DFT results

WHfSTe₃ (P3m1) | HSEsol | theoretical band gap 0.00 eV
Zr₅CN₄ (C2/m), +1.6% biaxial strain in the (100) plane | LDA | theoretical band gap 0.00 eV
Cs₃YBr₆ (Fm3̄m), at 6 GPa | WC | theoretical band gap 4.30 eV
hcp Ru, -0.8% biaxial strain in the (10-10) plane | revPBE | theoretical band gap 0.00 eV [experiment: unstrained Ru (P63/mmc): band gap = 0 eV (a metal, no gap)]
Pd6AlBi (P4/mmm), -1.5% uniaxial strain along [001], other dimensions held | PBEsol | theoretical band gap 0.00 eV
Pb₆S₃SeTe₂ (C2/m) | HSE03 | theoretical band gap 0.85 eV
CuAu-ordered Ga₂PAs (P4̄m2), +1% uniaxial strain along [001] | mBJ | theoretical band gap 1.93 eV [experiment: unstrained Ga2PAs (alloy, F-43m): band gap = 2.0 eV (300 K)]
zinc-blende BP (F-43m), -1.5% uniaxial strain along [111] | GW (G0W0@PBE) | theoretical band gap 1.78 eV [experiment: unstrained BP (zinc blende, F-43m): band gap = 2.0 eV]
VMn (Pm3̄m), +1.8% shear strain between [001] and [110] | TPSS | theoretical band gap 0.00 eV
ZrSe₂, freestanding sheet | HSE06@PBE | theoretical band gap 1.71 eV
beta-Si₃N₄ | PBE | theoretical band gap 4.32 eV [experiment: Si3N4 (amorphous): band gap = 5.0 eV (298 K)]
Sr₂ZrTiO₆ (Pmm2) | r2SCAN | theoretical band gap 2.93 eV
InGa₂AlP₄ (Pm), +1.5% biaxial strain in the (010) plane | PBE | theoretical band gap 0.88 eV
LiFeS₂O₈ (C2/m), at 2 GPa | SCAN | theoretical band gap 1.26 eV
PbHfO₃ (Pbam), -0.5% uniaxial strain along [010] | HSE06@PBE | theoretical band gap 3.77 eV [experiment: unstrained PbHfO3 (perovskite, Pbam): band gap = 3.4 eV (optical measurement)]
Mg₂ZnS₃ (P3̄m1) | GW (G0W0@PBE) | theoretical band gap 2.74 eV
BiYO₂Te (I4mm), +2.4% uniaxial strain along [100] | GW (G0W0@PBEsol) | theoretical band gap 1.25 eV
Ga₃Al₃AsP₅ (P1) | GW (G0W0@PBE) | theoretical band gap 2.07 eV
ZrSSe (P3m1) | HSE06 | theoretical band gap 1.33 eV [experiment: ZrSSe (P-3m1): band gap = 1.46 eV (single crystal, n-type, approximate)]
NaN3 (C2/m), at 6 GPa | HSE06@PBE | theoretical band gap 5.65 eV
Li₃Ru₃PdO₈ (R3̄m), on the lattice of Li3Fe3PdO8 | LDA+U (remark: doubtful: differences from other cells or methods may come from unequal k-meshes, smearings or other settings) | theoretical band gap 0.00 eV
ReSSe (P3m1) | vdW-DF-C09 | theoretical band gap 0.00 eV [experiment: ReSSe (alloy, P-1): optical gap = 1.39 eV (exciton peak in optical absorption)]
GeSi5N8 (Pm) | HSE06@PBE | theoretical band gap 5.71 eV
Ti₂WSi₂Ge₄ (C2), +1.6% uniaxial strain along [010] | PBEsol | theoretical band gap 0.00 eV